First-principles data

Mo2RuCu (Cmmm) / r²SCAN / D(E) averaged from about 0.2 eV below to about 0.2 eV above E_F: 0.653 states/eV per atom / average Fermi velocity: 4.794 10⁵ m/s / directionally averaged bare plasma frequency: 6.123 eV / direction-averaged ρλ: 8.122 10⁻¹⁶ Ω m²
Cd2Zn3STe4 (R3m, rhombohedral) / PBEsol (remark: without LO-TO splitting) / maximum zone-center phonon frequency (no LO-TO splitting): 303 cm^-1
InN (F-43m) / PET-OMAD-S (machine-learned potential) / direction-averaged lattice contribution to the thermal conductivity at 300 K: 99.30 W/(m K) / directionally averaged lattice thermal conductivity at 300 K without isotope scattering: 100.3 W/(m K) [measured: InN (P63mc): thermal conductivity = 120 W/(m K) (295 K)]
CuAg2SbTe4 (Cmmm, orthorhombic) / MACE-MPA-0 (machine-learned potential) / Debye temperature from elastic constants: 172.5 K
Ru3Zn2Si (Cmmm, orthorhombic), in the unit cell of Ru3Al2Si / PBEsol / calculated energy band gap: 0.00 eV
LuOs2Si2 (I4/mmm, tetragonal) / AM05+U / D(E) averaged from about 0.4 eV below to about 0.4 eV above E_F: 0.578 states/eV per atom
CsAgSnCl6 (P312), +4.5% shear strain between [11-20] and [1-100] / LDA / calculated energy band gap: 1.42 eV
ordered Rb0.5K2.5P (P3m1, trigonal) / Hartree-Fock / lowest zone-center optical phonon frequency (negative if imaginary): 49.61 cm^-1